Ga6Al2PAs7 in P3m1 by PBEsol+D3 (remark: doubtful: it includes the strain energy of another functional's geometry) → E_f -0.34 eV atom⁻¹
Na2TaNbO6 in Pm by SevenNet-l3i5 (machine-learned potential) → average volume per atom 12.9 Å3/atom
ordered Cd0.5Zn0.5Se in P3m1, sheared by +3% between the [1-100] and [0001] axes by HSE06@PBE → theoretical bandgap 1.60 eV; vs experiment: unstrained Cd0.5Zn0.5Se (alloy, F-43m): band gap = 2.1 eV (experimental value quoted from Adachi's 2009 compilation)
CaSnO3 in R-3 by rSCAN → electron band mass 0.39 m0
CsRbPtCl6 in F-43m, at 3 GPa by LDA → average volume per atom 22.9 Å3/atom
NaCrSe2 in C2/m by mBJ (remark: not the ground state; doubtful) → electron band mass 0.89 m0
Cu3TaSe3S in R3m, (11-20)-plane biaxial strain: +0.5% by PBEsol → average volume per atom 21.6 Å3/atom
monoclinic As2Te3 by r2SCAN+D3(BJ) → lowest zone-center optical phonon frequency (negative if imaginary) 38.24 cm-1
SnSi2O6 in C2, under biaxial strain of +2.4% in the (010) plane, other dimensions fixed by PBE → nearest-neighbor distance averaged over all atoms 1.679 Å, shortest Si–neighbor distance in the first coordination shell 1.642 Å, d_max from Si to its first coordination shell 1.651 Å
CoPd in P3m1, +1.5% uniaxial strain parallel to [1-100] by AM05 → N(E) within ~0.2 eV of E_F 0.945 states/eV per atom, spin polarisation of the electronic states near the Fermi level -68.38 %, largest local magnetic moment (spin contribution) 1.919 Bohr magnetons; vs experiment: unstrained CoPd (phase not stated): ordered moment = 2 μB (for Co, neutron diffraction)
TiSi in Cmmm by PBE (remark: without LO-TO splitting) → highest phonon wavenumber at q = 0 (without LO–TO splitting) 352 cm-1
LuFe6Sn6 in P6/mmm by PBE → lattice constant a 5.401 Å, unit cell dimension c 8.927 Å